Simulation summary

With DFT (LDA), we obtain for an isolated sheet of orthorhombic WSeTe (No. 59) (2 layers) a computed minimum direct energy gap of 0.991 eV. With DFT-r2SCAN, we obtain for the (001) surface of BiF2Cl (Cmcm) (14.3 Å film) a computed minimum direct energy gap of 4.025 eV. With DFT (LDA), we obtain for the (100) face of tetragonal Cs₂PbCl₂Br₂ (No. 139) (8.4 Å film) a computed minimum direct energy gap of 2.595 eV. Calculations on the (110) face of tetragonal HgZnTe₂ (No. 122) (11.1 Å film) with DFT-PBEsol yield a computed minimum direct energy gap of 0.972 eV. Calculations on the (11-20) face of rhombohedral Mg₂Zn₃Se₂Te₃ (No. 160) (6.4 Å film) with HISS+SOC yield a computed minimum direct energy gap of 2.953 eV. With HSE06@PBE, we obtain for the (111) face of cubic Mg₂Si (No. 225) (7.3 Å film) a computed minimum direct energy gap of 1.790 eV. When bulk Mg2Si (Fm-3m) is measured, the smallest direct gap is 2.17 eV. With HSE06+D3, we obtain for orthorhombic SiAs₂ (No. 55) a computed minimum direct energy gap of 1.755 eV. Calculations on the (010) surface of BaCaSn (Pnma) (10.5 Å film) with DFT-HSE06 yield a computed minimum direct energy gap of 0.726 eV. With DFT-r2SCAN, we obtain for the (11-20) surface of Mg2Cd3S5 (R-3m) (7.5 Å film) a computed minimum direct energy gap of 1.169 eV. With HISS, we obtain for the (001) surface of BaTiS4 (C2/c) (5.6 Å film) a computed minimum direct energy gap of 3.035 eV. Calculations on the (100) surface of MgPbS2 (C2/m) (22.5 Å film) with DFT-HSE06 yield a computed minimum direct energy gap of 2.254 eV. Calculations on the (010) surface of YInSe3 (P21/m) (6.2 Å film) with DFT-PBEsol yield a computed minimum direct energy gap of 1.511 eV. With DFT-HSE06, we obtain for triclinic LaSeO₃F (No. 2) a computed minimum direct energy gap of 5.927 eV. Calculations on CaSb2O4 (C2/m) with HSE06+D3(BJ) yield a computed minimum direct energy gap of 4.018 eV and a reciprocal of the direction-averaged inverse hole effective mass of 1.343 m0. With DFT-r2SCAN, we obtain for the (10-11) surface of Ce2N2Se (P-3m1) (12.1 Å film) a computed minimum direct energy gap of 1.076 eV. Calculations on a sheet of SnGeBi4Te8 (P2/m) (1 layer) with DFT-HSE06 yield a computed minimum direct energy gap of 1.289 eV and a reciprocal of the direction-averaged inverse hole effective mass of 0.418 m0. Calculations on the (010) face of orthorhombic YCuO₃ (No. 57) (12.1 Å film) with r2SCAN+rVV10 yield a computed minimum direct energy gap of 1.170 eV. With DFT (LDA), we obtain for the (010) face of orthorhombic Mg₂SiO₄ (No. 70) (11.6 Å film) a computed minimum direct energy gap of 3.669 eV. Experimentally, bulk Mg2SiO4 (forsterite, Pnma) has a band gap of 8.7 eV (300 K, normal-incidence specular reflectance). With SG4, we obtain for orthorhombic Mg₂Cd₃S₃Se₂ (No. 44) a computed minimum direct energy gap of 1.306 eV. With DFT-r2SCAN, we obtain for the (001) face of tetragonal GeSi₄ (No. 141) (13.7 Å film, hydrogen-capped) a computed minimum direct energy gap of 1.100 eV. With HSE06+D3(BJ), we obtain for monoclinic TaMo₃ReS₁₀ (No. 8) a computed minimum direct energy gap of 0.972 eV and a reciprocal of the direction-averaged inverse hole effective mass of 1.194 m0. Calculations on a (100)-oriented slab of Sr₂ZnPAs (about 14 Å thick (on the ordered crystal's own axes), with N for the outermost P) with DFT-HSE06 yield a computed minimum direct energy gap of 1.063 eV. Calculations on the (11-20) surface of AgInSe2 (P3m1) (4.3 Å film) with DFT-PBEsol yield a computed minimum direct energy gap of 1.942 eV. As measured, bulk AgInSe2 (I-42d) has a band gap of 1.2 eV (powder, optical band gap). With HSE06+D3, we obtain for an isolated sheet of rhombohedral ZnPS₃ (No. 148) (1 layer) a computed minimum direct energy gap of 3.765 eV. Calculations on the (11-20) surface of Al2B2P3Sb (R3m) (7.3 Å film) with HLE17 yield a computed minimum direct energy gap of 1.412 eV. Calculations on Ga2SeS (Pm) with HSE06+D3(BJ) yield a computed minimum direct energy gap of 2.109 eV and a reciprocal of the direction-averaged inverse hole effective mass of 0.405 m0. Calculations on the (010) face of monoclinic In₅P₄Sb (No. 8) (4.2 Å film) with DFT-HSE06 yield a computed minimum direct energy gap of 2.431 eV. Calculations on a sheet of ReSeTe (P-1) (1 layer) with r2SCAN+D3(BJ) yield a computed minimum direct energy gap of 1.279 eV. With optB88-vdW, we obtain for the (100) face of orthorhombic AgPS (No. 62) (11.8 Å film) (remark: doubtful: the gap is so narrow that the bands may be crossed or inverted) a computed minimum direct energy gap of 0.316 eV. With DFT-HSE06, we obtain for the (111) face of vacancy-ordered double perovskite Cs₂TeBr₆ (12.6 Å film) a computed minimum direct energy gap of 3.040 eV. Calculations on the (010) face of monoclinic Ga₂AlP₃ (No. 9) (11.6 Å film) with HSEsol yield a computed minimum direct energy gap of 2.420 eV. With HISS, we obtain for the (001) surface of AgGaOS (P21/c) (8.7 Å film) a computed minimum direct energy gap of 3.430 eV.